BaSbAs2 [C2/m], at 4 GPa; SG4; cell volume per atom: 25.9 Å^3/atom
HfTiAsP [P63mc]; HSEsol; cell volume per atom: 16.9 Å^3/atom
AuCu2GeTe4 [I-42m], +1% biaxial strain in the (001) plane; PET-MAD-S 1.6 (machine-learned potential); cell volume per atom: 27.7 Å^3/atom
intermetallic Co4PtCu [Pmm2]; BEEF-vdW; cell volume per atom: 12.2 Å^3/atom
Na2CuF4 [P21/c], -1.2% biaxial strain in the (010) plane; PET-OMat-S (machine-learned potential); cell volume per atom: 12.7 Å^3/atom [experiment: unstrained Na2CuF4 (P21/c): volume 12.26 Å³/atom (diffraction)]
CoAl7 [Fm-3m]; PBEsol; cell volume per atom: 14.7 Å^3/atom
tungsten molybdenum nitride (WMo5N3) [P3m1]; r²SCAN+SOC; cell volume per atom: 12.0 Å^3/atom
CrMoCN [P3m1], (0001) biaxial strain, ε = -2%; r²SCAN+rVV10; cell volume per atom: 8.9 Å^3/atom
HfTi2N3 [C2/m], -0.5% biaxial strain in the (010) plane; PET-OMat-S (machine-learned potential); cell volume per atom: 10.3 Å^3/atom
In2CS [I-42d]; r2SCAN; cell volume per atom: 20.8 Å^3/atom
OsO4 [I-42m]; r²SCAN+D3(BJ); cell volume per atom: 15.4 Å^3/atom [experiment: OsO4 (C2): volume 16.43 Å³/atom (diffraction)]
Sc3In3SnSe8 [R-3m], at 1 GPa; PET-MAD-S 1.6 (machine-learned potential); cell volume per atom: 26.4 Å^3/atom
C4H5N3O2 [P1], uniaxial [010] strain of -2%; r²SCAN+D3(BJ) (remark: doubtful: it relaxed to a cell whose proportions differ from the given one's by over 8%); cell volume per atom: 9.1 Å^3/atom [experiment: unstrained C4H5N3O2 (P1): volume 9.69 Å³/atom (105 K, diffraction)]
intermetallic FeCo5Pd [R3m]; PBEsol; cell volume per atom: 11.3 Å^3/atom
barium silver nitride (BaAgN) [C2/c], uniaxial [010] strain of -1.2%; PET-MAD-S 1.6 (machine-learned potential); cell volume per atom: 22.6 Å^3/atom
Cu2GeO3 [Imm2]; HSE06 (remark: doubtful: it relaxed to a cell whose proportions differ from the given one's by over 8%); cell volume per atom: 12.4 Å^3/atom